crystal  symmetry  functional  formation energy from the elements [eV/atom]  experiment
Ti3TaGa2N2  #156  DFT (r2SCAN)  -1.2  -
In2SiS3  #2  hybrid DFT (HSE06)  -0.5  -
LiZrGe  #129  DFT (r2SCAN)  -0.7  -
orthorhombic MnFeP  Pnma  DFT (r2SCAN)  -0.5  -
La3SbN2  #11  r2SCAN+rVV10  -1.4  -
Na4SiO4  #2  DFT (r2SCAN)  -2.3  formation enthalpy -2100 kJ/mol (298 K, Kubaschewski's thermochemical tables)
Mn3Fe  #47  DFT (r2SCAN)  0.0  -
Ta3Co3C  #227  DFT (PBEsol)  -0.4  -
Bi2Pt2O7  Fd-3m  DFT (r2SCAN)  -1.0  -
KLiCdO2  #12  DFT (r2SCAN)  -1.5  -
PtSnTe  #198  DFT (r2SCAN)  -0.6  -
La3InO6  #36  DFT (r2SCAN)  -3.2  -
ZnBeSi2N4  #7  DFT (r2SCAN)  -1.2  -
TmNiGe3  #65  r2SCAN+rVV10  -0.6  -
Na2CdSiO4  #121  DFT (r2SCAN)  -2.2  -
MnCoB3  #63  DFT (r2SCAN)  -0.3  -
Hf5TaC6  C2/m  DFT (r2SCAN)  -1.0  -
AgZnInTe3  C222  DFT (r2SCAN)  -0.4  -
Ti5SnSb2  I4/mcm  DFT (r2SCAN)  -0.5  -
ThCu5Hg  Pnma  DFT (r2SCAN)  -0.2  -
CaNi3Al2  #191  r2SCAN+rVV10  -0.5  -
AuInSe2  #121  HSEsol  -0.4  -
ilmenite-type CuVO3  #148  DFT (r2SCAN)  -1.9  -
VF3  #167  r2SCAN+U  -3.2  formation enthalpy -1297 kJ/mol (298.15 K)